First-principles data

Within HSE06 hybrid DFT, Rb2Zn2AsP (P-3m1) (2 + 2 superlattice) is found to have a directional harmonic mean hole mass ⟨1/mh*⟩⁻¹ of 0.183 mₑ.

Ti4CrMoCo2 (Pmma) (2 + 2 superlattice) was studied in DFT (PBEsol), where its calculated band gap equals 0.00 eV.

Within HSE06 hybrid DFT, CdCoNiIn (F-43m) (remark: not the ground state; doubtful: it includes the strain energy of another functional's geometry) is found to have an E_f of -0.05 eV/atom.

Within r2SCAN meta-GGA, BaSr2TeSeS (P1) (2 + 2 superlattice) is found to have a directional harmonic mean hole mass ⟨1/mh*⟩⁻¹ of 0.537 mₑ.

LuNi2Sb (P63/mmc) was studied in DFT (PBEsol), where its V/N equals 16.4 Å³/atom.

Within HSE06 hybrid DFT, Sc4Mn4Si3Ge (Pm) is found to have a calculated band gap of 0.00 eV.

MoSe2F (R-3m) was studied in DFT-LDA (remark: doubtful: the cell's symmetry or starting geometry may have kept it from a lower structure), where its DOS within ~0.4 eV of EF equals 0.523 states/eV per atom.

Within r2SCAN meta-GGA, Hg2SnGeAs2P2 (C2) (1 + 1 superlattice) is found to have an E_f of 0.00 eV/atom.

V10PtRh (Pmma) (2 + 2 superlattice) was studied in DFT (PBEsol), where its V/N equals 13.0 Å³/atom.

CsRbAgCuTe2 (P3m1) (1 + 1 superlattice) was studied in LDA (VWN) (remark: doubtful: the gap is so narrow that the bands may be inverted), where its directional harmonic mean hole mass ⟨1/mh*⟩⁻¹ equals 0.092 mₑ.

PdPtSi (P4/nmm) (1 + 1 superlattice) was studied in r2SCAN meta-GGA, where its E_f equals -0.71 eV/atom.

Al2Te3 (I41md) was studied in SOGGA, where its strong-absorption onset (α = 10 μm⁻¹) equals 2.642 eV, its R(589 nm) equals 29.40 %, its index of refraction at 589 nm equals 3.366, its extinction coefficient k at 589 nm equals 0.082, its index of refraction at 193 nm equals 1.282 and its extinction coefficient k at 193 nm equals 2.284.

Within DFT (PBEsol), SnSe2 (I-42d) is found to have a V/N of 30.1 Å³/atom. Experiment gives SnSe2 (P-3m1) a volume of 25.74 Å³/atom (diffraction).

Rb2ZrI6 (Fm-3m) was studied in DFT (PBEsol) (remark: doubtful), where its electron effective mass equals 0.91 mₑ.

Within r2SCAN meta-GGA, W2IrPt (P2/m) (2 + 2 superlattice) is found to have a V/N of 15.1 Å³/atom.

Within DFT (PBEsol), La2NiCuAs2 (P-6m2) is found to have an elastic Debye temperature θD of 313.0 K.

Ti2ZnCdMg4 (P4/mmm) (2 + 2 superlattice) was studied in HSE06 hybrid DFT, where its calculated band gap equals 0.00 eV.

Within DFT-LDA, L12 NbCo3 (Pm-3m) (remark: doubtful: it includes the strain energy of another functional's geometry) is found to have an E_f of -0.25 eV/atom. Measurements on NbCo3 (phase not stated) find a formation enthalpy of -14.1 kcal/mol (298 K).

Sc3TiNi2 (P4/mmm) was studied in DFT (PBEsol), where its E_f equals -0.28 eV/atom.

Within PBEsol+DMFT, HfTiCo2B6 (C2/m) (2 + 2 superlattice) is found to have a maximum PM-phase persistent d-shell moment of 0.106 μ_B, a largest instantaneous d-shell magnetic moment of 1.549 μ_B and a mass enhancement m*/m of 1.205.

Sr2AgHgBi2 (P3m1) (2 + 2 superlattice) was studied in HSE06 hybrid DFT, where its V/N equals 31.9 Å³/atom.

Within DFT (PBEsol), DyCuOSe (P4/nmm) is found to have a V/N of 16.0 Å³/atom.

Within DFT (PBEsol), Mn2Fe4SiGe (P4/mmm) (2 + 2 superlattice) is found to have a V/N of 11.2 Å³/atom.

Within optB88-vdW, PdTeSe (P3m1) (1 + 1 superlattice) is found to have an elastic Debye temperature θD of 198.9 K. Experimentally, PdTeSe (alloy, CdI2-type 1T, Se/Te disordered, P-3m1) has a Debye temperature of 213 K (calorimetric, specific heat).